Computed values

| Compound | Space group | System | Method | Remark | Result | experiment |
|---|---|---|---|---|---|---|
| ZrSe2 | P42/nmc | - | GFN1-xTB (tight binding) | - | average volume per atom 24 Å³/atom | - |
| monoclinic CrFe4Sb10 | P2/m | - | DFT (PBE) | - | unit-cell parameter a 5.827 Å; unit-cell parameter b 3.281 Å; lattice parameter c 32.94 Å; cell angle beta (conventional cell) 90.10 degrees | - |
| K2NaAlF6 | Fm-3m | +0.75% biaxial strain in the (111) plane | GLLB-SC | - | electron band mass 0.61 m_0 | - |
| orthorhombic CdZn3Se4 | Pmm2 | (100) in-plane biaxial strain of +2.4% | DFT (PBE) | - | electron band mass 0.07 m_0 | - |
| tetragonal GaAl2As3 | I-4m2 | - | DFT (PBEsol) | without LO-TO splitting | top zone-centre optical mode 383 cm^-1 | - |
| La2CoO4 | I4/mmm | - | PET-OMat-S (machine-learned potential) | without LO-TO splitting | top zone-centre optical mode 648 cm^-1 | - |
| sarcopside-type Ni3P2O8 | P21/c | - | PET-OMat-S (machine-learned potential) | - | average volume per atom 11 Å³/atom | volume 10.65 Å³/atom (diffraction) |
| Mg2Si | Fm-3m | - | SevenNet-l3i5 (machine-learned potential) | - | longitudinal sound speed in the polycrystalline material 6.771 km/s; transverse acoustic velocity v_T in polycrystalline form 3.551 km/s; elastic Debye temperature θ_D 425.6 K | Debye temperature 450 K |
| hexagonal AuCd | P-6m2 | - | DFT (PBE) | doubtful: it includes the strain energy of another functional's geometry | total-energy difference E − E_Pmma 66.76 meV atom⁻¹ | - |
| monoclinic Ni4SiGe3 | Pm | -2.4% biaxial (100) strain at constant perpendicular cell length | DFT (PBEsol) | - | density of states N(E) averaged over approximately E_F ± 0.2 eV 0.273 states/eV per atom; strain energy per atom 17.39 meV atom⁻¹; direction-averaged in-plane stress σ_ip (positive for tension) -9.134 GPa | - |
| monoclinic Ge4SSeTe2 | Pm | (001) in-plane biaxial strain of -1% | DFT-LDA | - | strain energy per atom 1.531 meV atom⁻¹; direction-averaged in-plane stress σ_ip (positive for tension) -1.016 GPa | - |
| MgZnO2 | Cmmm | -0.8% biaxial strain in the (001) plane | rigid-ion Morse (force field) | - | average volume per atom 12 Å³/atom | - |
| SnMgSSe | P-6m2 | at 4 GPa | rev-vdW-DF2 | - | calculated band-gap energy 0.0 eV | - |
| monoclinic Ga4Sb3As | Cm | - | BLYP+D3 | - | average volume per atom 29 Å³/atom | - |
| orthorhombic Zn5Hg2SeTe6 | Imm2 | - | r2SCAN meta-GGA | - | electron band mass 0.08 m_0 | - |
| trigonal GaAlAs2 | P3m1 | - | GFN1-xTB (tight binding) | - | average volume per atom 23 Å³/atom | - |
| tetragonal LaMnZn2 | P4/mmm | FM | DFT (PBEsol) | - | magnetization M 0.8 μ_B/atom | - |
| TiAl12 | Im-3 | - | DFT (PBEsol) | - | calculated band-gap energy 0.0 eV | - |
| rhombohedral In2GaAlO6 | R3 | - | SevenNet-0 (machine-learned potential) | - | K_0 173 GPa | - |
| rhombohedral MoTiN2 | R3m | - | r²SCAN+rVV10 | - | calculated band-gap energy 0.0 eV | - |
| orthorhombic SnGeSi | Pmm2 | under uniaxial strain of -0.75% in the [001] direction | r2SCAN meta-GGA | - | unit-cell parameter a 4.148 Å; unit-cell parameter b 4.179 Å; lattice parameter c 17.62 Å; calculated density 4.771 g/cm3; nearest-neighbor distance averaged over all atoms 2.510 Å; shortest center-to-vertex distance in the Si coordination polyhedron 2.423 Å | - |
| monoclinic Fe4Ir2PtNi | C2/m | - | LAK | - | density of states N(E) averaged over approximately E_F ± 0.2 eV 0.826 states/eV per atom; spin polarization around the Fermi energy -47.12 %; largest on-site spin moment 3.224 μB | - |
| cubic NiHg4 | Im-3m | - | r²SCAN+rVV10 | - | density of states N(E) averaged over approximately E_F ± 0.2 eV 0.232 states/eV per atom | - |
| orthorhombic ZnTiO2Cl2 | Pmm2 | with the lattice vectors of CdTiO2Cl2 | PBEsol0 | - | calculated lowest direct bandgap 4.238 eV | - |